Calculated properties

Crystal; Symmetry; System; lab value; Functional; Remark; Result
HfTa2ZrNbC5; Imm2; -; -; DFT (PBEsol); -; "unit-cell edge length a 3.192 Å; b 4.511 Å; lattice constant c 15.99 Å; density ρ 11.32 g/cm³; mean nearest-neighbour (NN) spacing 2.234 Å; minimum interatomic distance 2.209 Å"
SnSi2Ge3; P3m1; -; -; DFT (PBEsol); -; formation energy per atom 0.08 eV/atom
cubic perovskite KNiF3; Pm-3m; -; ordered moment = 1.9 μB (perovskite, for Ni, neutron diffraction); DFT-LDA; -; largest on-site spin moment 1.467 μB
sinoite (Si2N2O); -; (010)-oriented surface, film 8.3 angstroms in thickness; -; DFT (PBEsol); -; calculated minimum vertical band gap 2.943 eV
Bi2Sb2SeTe5; Cm; -; -; r²SCAN+rVV10+SOC; doubtful: it includes the strain energy of another functional's geometry; formation energy per atom -0.18 eV/atom
PbSO3; P21/m; (010) surface, 5.3 Å film; -; r²SCAN+rVV10; doubtful: it includes the strain energy of another functional's geometry; surface formation energy 0.48 J m-2
GeSc2SeTe3; Imm2; (100) surface, 14.5 Å film; -; DFT (PBE); -; electron affinity χ 4.24 eV
YSc5N6; P2/m; -; -; HSE06 hybrid DFT; -; calculated energy gap 0.85 eV
CdZnSn2O6; R3; neutral Zn_Cd center, supercell size: 40 atoms, reference: pure elements; -; DFT (PBE); -; formation energy -0.30 eV
CsRbClI (11-20) surface; R3m; film 7.7 angstroms in thickness; -; vdW-DF-cx; -; VBM depth below vacuum 4.78 eV
Ru; -; (10-10) thin film, about 12 Å thick, with iron in place of the outermost ruthenium; -; AM05; -; net magnetic moment μ 0.49 Bohr magnetons per atom
Ba2ZrTiO6; Fm-3m; Nb substituting for Ti, 1 in 4; -; DFT (PBEsol); doubtful; "net magnetic moment of the simulation cell (spin only) 0.294 μB; largest on-site spin moment 0.050 μB"
GaAl7 (11-20) surface; R-3m; film 4.1 angstroms in thickness; -; DFT-LDA; -; density of states at the Fermi energy 0.432 states/eV per atom
GaAl3N4; P-43m; -; Al0.75Ga0.25N (alloy, wurtzite, P63mc): band gap = 5.25 eV (film, 300 K, deep-UV photoluminescence); HSE06 hybrid DFT; -; "calculated largest eigenvalue gap in the neighborhood of the Fermi level 4.638 eV; calculated occupied-unoccupied gap 4.638 eV"
SnPb3S2Se2; -; 2D form; -; PET-OMat-S (machine-learned potential); -; mixing energy relative to isostructural Sn2SSe and Pb2SSe sheets 1.926 meV per atom
orthorhombic PtSi (100) surface; Pnma; film 11.1 angstroms in thickness; -; DFT (PBEsol); -; electronic DOS in a window of about ±0.2 eV centered on the Fermi energy 0.293 states/eV per atom